DFT results

PBEsol run on magnesium oxide, under 5 GPa (remark: without LO-TO splitting) finished: highest optical phonon frequency at Γ = 421 cm-1 [measured: MgO (rocksalt, Fm-3m) at ambient pressure: highest zone-centre phonon = 396.5 cm⁻¹ (single crystal, 295 K, infrared reflectance)]
PET-OMat-S (machine-learned potential) run on VMoC (I-4m2) (remark: without LO-TO splitting) finished: highest optical phonon frequency at Γ = 767 cm-1
PBEsol run on B1 calcium sulfide (remark: without LO-TO splitting) finished: highest optical phonon frequency at Γ = 230 cm-1 [measured: highest zone-centre phonon = 229 cm⁻¹ (single crystal, infrared reflection)]
MACE-MPA-0 (machine-learned potential) run on Ni7Al2Pb2 (P-6m2) (remark: without LO-TO splitting) finished: highest optical phonon frequency at Γ = 308 cm-1